DFT results

DFT-HSE06 run on KIF2 in P63/mmc finished: calculated lowest direct bandgap = 3.056 eV
SevenNet-0 (machine-learned potential) run on WTa5CN5 in P3m1 finished: elastic stiffness constant C44 = 92.95 GPa, VRH Poisson's ratio = 0.318, vL (polycrystal) = 5.608 km/s, polycrystalline shear wave velocity = 2.899 km/s, θD^el = 435.3 K
DFT-PBEsol run on Cd5Ca in P6/mmm finished: mean atomic volume = 23.2 A^3/atom
HSE12 run on Bi2Ti4O11 in C2/m, +1% uniaxial strain along [010], other dimensions held finished: calculated lowest direct bandgap = 4.435 eV
DFT-PBEsol run on Mo2MnVPt4 in Cmmm finished: mean atomic volume = 14.3 A^3/atom
DFT-PBEsol run on cubic BAs in F-43m finished: mean atomic volume = 13.5 A^3/atom [lab value: volume 13.63 Å³/atom (diffraction)]
DFT-PBEsol run on YK2O6I in Fm-3m finished: E_f = -1.87 eV/atom
DFT-HSE06 run on ScGeNO2 in Imma finished: calculated lowest direct bandgap = 2.511 eV